Q: What does HSE06 hybrid DFT give for Sr2CuO3 (Immm)?
A: The mean atomic volume is 14.5 Å3/atom.
Experimentally, it has a volume of 14.54 Å³/atom (diffraction).

Q: What does WC give for La2Y2Mg2AlGa (P4mm) (1 + 1 superlattice) (remark: doubtful: it includes the strain energy of another functional's geometry)?
A: The formation enthalpy is -0.29 eV atom⁻¹.

Task: estimate the AM05 result for Ir3Co (I4/mmm).
Answer: computed energy gap 0.00 eV

Q: What does r2SCAN meta-GGA give for ordered CaMg0.75Cd0.25 (Im-3m)?
A: The density of electronic states g(E) within roughly 0.4 eV on either side of the Fermi level is 0.759 states/eV per atom.

Task: estimate the DFT-LDA result for TaTiSi2 (Pmc21) (2 + 2 superlattice) (remark: doubtful: it includes the strain energy of another functional's geometry).
Answer: formation enthalpy -0.67 eV atom⁻¹

Task: estimate the HSE12s result for CaCo2SiGe (I4mm).
Answer: density of electronic states g(E) within roughly 0.4 eV on either side of the Fermi level 0.234 states/eV per atom

Q: What does AM05 give for Ti2Sn (P6_3/mmc) (remark: doubtful: it includes the strain energy of another functional's geometry)?
A: The formation enthalpy is -0.40 eV atom⁻¹.

Task: estimate the DFT-LDA result for NbIr3 (Pm-3m).
Answer: mean atomic volume 14.5 Å3/atom
Experimentally, it has a volume of 14.75 Å³/atom (diffraction).

Task: estimate the PET-OMAD-S (machine-learned potential) result for ordered Ba0.5Sr0.5Pb2 (P2_1/m) ((2+2) SL) (remark: doubtful: it relaxed to a cell whose proportions differ from the given one's by over 8%).
Answer: formation enthalpy -0.43 eV atom⁻¹

Q: What does optB86b-vdW give for MgHf2C (R-3m) (remark: doubtful: it includes the strain energy of another functional's geometry)?
A: The formation enthalpy is -0.54 eV atom⁻¹.

Task: estimate the LAK result for Rh3Sn (Pm-3m).
Answer: computed energy gap 0.00 eV

Task: estimate the r2SCAN meta-GGA result for Ni2GaSnAl (P2/c) (2 + 2 superlattice).
Answer: density of electronic states g(E) within roughly 0.4 eV on either side of the Fermi level 0.234 states/eV per atom

Q: What does PET-OMAD-S (machine-learned potential) give for Mg2Cd4AlGa (C2/m) ((2+2) SL)?
A: The arithmetic mean of the Voigt and Reuss shear moduli is 9.89 GPa, the Hill-averaged Young's modulus is 27.93 GPa, the isotropic Poisson ratio (VRH) is 0.413, the longitudinal wave speed cL in a polycrystal is 3.287 km s⁻¹, the polycrystalline transverse sound velocity is 1.268 km s⁻¹ and the θD from the mean sound velocity is 157.5 K.

Q: What does r2SCAN meta-GGA give for Rb2CuAuC4 (P4/mmm) ((2+2) SL)?
A: The formation enthalpy is 0.12 eV atom⁻¹.

Q: What does DFT (PBEsol) give for Ta4AuGa (I422)?
A: The formation enthalpy is -0.09 eV atom⁻¹.

Q: What does HSE06 hybrid DFT give for Fe3Pd2Pt2Ni (I4mm) ((1+1) SL) (remark: doubtful: the cells may be in different spin or electronic states, so their differences needn't come from the stated change)?
A: The magnetic moment per atom is 1.54 μB/atom.